rhombohedral Sr2PdCu (R3m) by HSE12 → mean atomic volume 33 Å^3/atom
monoclinic Na2Pt2P2SO7 (Cm) by PBEsol → formation energy from the elements -1.5 eV/atom
orthorhombic MgSc3O (Pmmm) by rMS-RPBEl → mean atomic volume 19 Å^3/atom
hexagonal YCu2Al3 (P6/mmm) by LDA → DOS within ~0.2 eV of EF 0.259 states/eV per atom
trigonal VReS3Se (P3m1), in the unit cell of WReS3Se by vdW-DF-cx → computed Eg 0.0 eV
rhombohedral PtNi (R-3m), -0.5% (11-20) biaxial strain by MEAM (force field) → min. optical phonon freq. at Γ (imag. as negative) 140.2 cm-1
triclinic Li2InAlSeS3 (P1) by r2SCAN (remark: without LO-TO splitting) → top zone-centre optical mode 430 cm-1
orthorhombic YSBr (Pmmn) by HSE06+BSE → refractive index n at 589 nm with electron-hole interaction 2.438
trigonal CaMg2P2O8 (P-3) by HSE06 → mean atomic volume 13 Å^3/atom
rhombohedral Cd4HgSeTe4 (R3m) by PBEsol → mean atomic volume 33 Å^3/atom
NiAs-type AuSn by MS2 → mean atomic volume 22 Å^3/atom [expt.: volume 22.35 Å³/atom (diffraction)]
fluorite-type PtAl2 (Fm-3m) by LDA → min. optical phonon freq. at Γ (imag. as negative) 242.2 cm-1